Computed values

GGA-PBE gives AgCuAu2Sn2 [Cmcm] (+2.4% biaxial strain in the (001) plane) a d_max from Sn to its first coordination shell of 3.233 Å and an εzz (z normal to the (001) plane) of -2.709 %.
SevenNet-0+D3(BJ) (machine-learned potential) predicts that Hf5SiN8 [F-43m] has a bulk modulus B of 229 GPa.
PET-OMat-S (machine-learned potential) gives HfZrMo2Si2 [Pmc2_1] (+1.6% biaxial strain in the (001) plane) a volume per atom of 17 Å³/atom.
Experimentally, PbTe (Fm-3m) has a volume of 33.90 Å³/atom (diffraction). GGA-PBE predicts that altaite (PbTe) has a volume per atom of 35 Å³/atom.
MACE-MPA-0 (machine-learned potential) gives ScLa2InO6 [R3] a Hill shear modulus of 54.29 GPa, a Hill Young's modulus EH of 137.6 GPa, a C11 of 239.7 GPa, a C12 of 117.5 GPa, a C13 of 56.68 GPa and a C33 of 89.25 GPa.
PET-OMat-S (machine-learned potential) predicts that CdZnAs4 [F222] has a volume per atom of 24 Å³/atom.
GGA-PBEsol gives Ge3Si3N8 [C2] (-3% biaxial strain in the (100) plane) a d_max from Si to its first coordination shell of 1.753 Å and an εzz (z normal to the (100) plane) of 3.526 %.
GGA-PBEsol predicts that SnGeO4 [Cmmm] (+1.8% shear strain between [001] and [010]) has a calculated lowest direct bandgap of 0.928 eV.
GGA-PBE predicts that La4Se3 [R-3m] (remark: doubtful: it includes the strain energy of another functional's geometry) has a ΔHf of -1.6 eV atom⁻¹.
GFN1-xTB (tight binding) predicts that Al3PAs2 [P3m1] (+1.5% biaxial strain in the (11-20) plane) has a volume per atom of 22 Å³/atom.
GGA-PBE gives PbSi4C5 [R3m] a lattice parameter along the a axis of 3.213 Å, a unit-cell parameter c of 40.01 Å, a ρ_calc of 5.287 g cm⁻³, a mean distance to the closest neighbouring atom of 1.915 Å, a distance from silicon to the closest atom in its first coordination shell of 1.842 Å and a d_max from Si to its first coordination shell of 1.955 Å.
PET-OMat-S (machine-learned potential) predicts that MgAl [R-3m] has a lowest zone-center optical phonon frequency (negative if imaginary) of 143.5 cm⁻¹.
vdW-DF-cx predicts that MgCdZn2O4 [Amm2] has a lowest zone-center optical phonon frequency (negative if imaginary) of 37.14 cm⁻¹.
GGA-PBE gives InAlPAs [P3m1] a ΔHf of -0.3 eV atom⁻¹.
GGA-PBEsol predicts that ZrTiGe2 [Pmma] has a volume per atom of 17 Å³/atom.
GGA-PBEsol predicts that V2HfMoS8 [Cmmm] has a DOS near EF (about ±0.4 eV) of 0.684 states/eV per atom, a spin polarisation near the Fermi level of 8.48 % and a largest local spin magnetic moment μ_spin of 0.513 Bohr magnetons.
r2SCAN meta-GGA gives Rb2DyCuCl6 [Fm-3m] a largest local spin magnetic moment μ_spin of 4.671 Bohr magnetons.
PET-OMat-S (machine-learned potential) gives In2AlN3 [I-4m2] a bulk modulus B of 139 GPa.
DFT-LDA predicts that δ-TiN (remark: without LO-TO splitting) has a highest-frequency Γ mode without LO–TO splitting of 553 cm⁻¹.
PET-OMat-S+D3(BJ) (machine-learned potential) predicts that AsSI [Pnma] (+1% biaxial strain in the (001) plane) has an energy relative to the unstrained structure of 0.707 meV atom⁻¹ and a mean biaxial stress (tension positive) of 0.395 GPa.
PET-OMAD-S (machine-learned potential) predicts that GeSi2N4 [P2_1/m] (+1.6% uniaxial strain along [001]) has an energy relative to the unstrained structure of 2.423 meV atom⁻¹ and a stress along the uniaxial loading direction (positive for tension) of 4.421 GPa.
DFT-LDA gives HgMn3Te4 [P-3m1] a total magnetic moment per atom of 1.3 μ_B/atom.
In the lab, LiI (Fm-3m) shows a volume of 27.00 Å³/atom (diffraction). r2SCAN meta-GGA predicts that LiI [Fm-3m] has a volume per atom of 27 Å³/atom.
In experiments on unstrained Lu (hcp, P63/mmc), the density is 9.84 g/cm³. In experiments on unstrained Lu (α, hP2, P63/mmc), a = 3.505, c = 5.549 Å (298 K). GGA-PBE gives Lu [P63/mmc] (-1.5% uniaxial strain along [0001]) a lattice parameter along the a axis of 3.512 Å, a unit-cell parameter c of 5.386 Å, a ρ_calc of 10.10 g cm⁻³, a mean distance to the closest neighbouring atom of 3.371 Å, a distance from lutetium to the closest atom in its first coordination shell of 3.371 Å and a d_max from Lu to its first coordination shell of 3.512 Å.